## zincblende indium mononitride
GFN1-xTB (tight binding) results
volume: 17 Å³ per atom
observed: InN (P63mc): volume 15.39 Å³/atom (diffraction)

## Ge3SiO8 (P2/m)
LDA results
volume: 9 Å³ per atom

## SnPt2S6 (P-3m1)
PBE+D3(BJ) results
volume: 19 Å³ per atom

## YSc2N3 (I4/mmm), +0.8% biaxial strain in the (001) plane
PET-OMat-S (machine-learned potential) results
volume: 13 Å³ per atom

## HfTi3O8 (C222)
PET-OMat-S (machine-learned potential) results
volume: 12 Å³ per atom

## Ti8C5 (No. 166), biaxial ε∥ = +1%, (11-20) plane
GGA-PBEsol results
volume: 12 Å³ per atom

## CdMg2ZnS3Se (Cm), -1.2% biaxial strain in the (001) plane
r²SCAN results
volume: 23 Å³ per atom

## MnZn3 (No. 221)
GGA-PBEsol results
remark: not the ground state
volume: 13 Å³ per atom
observed: volume 14.38 Å³/atom (diffraction)

## SnO2 (tin(IV) oxide) (No. 186), biaxial ε∥ = +3%, (0001) plane
PBE+D3 results
volume: 13 Å³ per atom
observed: unstrained SnO2 (P42/mnm): volume 11.91 Å³/atom (diffraction)

## LaLuO3 (P3m1)
MACE-MPA-0 (machine-learned potential) results
volume: 15 Å³ per atom

## TiMoN2 (No. 156)
PET-MAD-S 1.6 (machine-learned potential) results
volume: 10 Å³ per atom

## Ta4CN (P-3)
PET-OMat-S (machine-learned potential) results
volume: 14 Å³ per atom

## Fe9Pt2Pd (No. 123), biaxial ε∥ = +4.5%, (100) plane
GGA-PBE results
volume: 13 Å³ per atom

## Ca3AsTaO7 (I4mm)
PBE+D3(BJ) results
volume: 14 Å³ per atom

## cubic spinel cadmium indium oxide
PW91 results
volume: 14 Å³ per atom
observed: volume 13.75 Å³/atom (diffraction)

## K2PbSnBr6 (No. 123), under an applied pressure of 2 GPa
PBE+D3 results
volume: 37 Å³ per atom